Q: What does DFT (PBEsol) give for the (110) surface of CsTlClI (space group P4mm) (6.8 Å film)?
A: The electron affinity χ is 1.63 eV.

Task: estimate the DFT (PBEsol) result for a V_N^{0} center (site 1 of 3) in Al2Ga2N3As (space group #6) (supercell of 32 atoms).
Answer: mean density of states in a window of roughly ±0.4 eV centred on EF 0.120 states/eV per atom

Q: What does vdW-DF give for a freestanding sheet of Pd3P2S8 (palladium thiophosphate) (space group #164) (1L nanosheet) (remark: doubtful: it includes the strain energy of another functional's geometry)?
A: The enthalpy of formation is -0.30 eV atom⁻¹.

Task: estimate the DFT (PBE) result for a Si_Ga center (site 1 of 4) in Ga4PAs3 (space group #160) (biaxially strained by -0.5% in the (0001) plane ({111} in cubic notation), substituted fraction 1/16).
Answer: calculated maximum gap around the Fermi energy 0.206 eV and calculated highest occupied to lowest unoccupied eigenvalue gap 0.000 eV
In the lab, Ga4PAs3 (alloy, F-43m) shows a band gap of 1.72 eV (film, photoluminescence).

Q: What does DFT (PBEsol) give for PdPtGeSi (space group #11)?
A: The lowest optical-branch frequency at the BZ center (negative for an imaginary mode) is 72.23 cm⁻¹.

Task: estimate the PET-OMat-S (machine-learned potential) result for the (110) surface of galena (PbS) (space group Fm-3m) (10.4 Å film).
Answer: surface energy σ 0.47 J/m2

Task: estimate the r2SCAN meta-GGA result for SnSiO4 (space group #113).
Answer: lattice constant a 4.466 Å and c lattice constant 5.927 Å

Q: What does r2SCAN meta-GGA give for an Al_Si center in Ge7Si (space group #31) (on 1 of 4 sublattice sites)?
A: The ΔE_sub is 0.13 eV.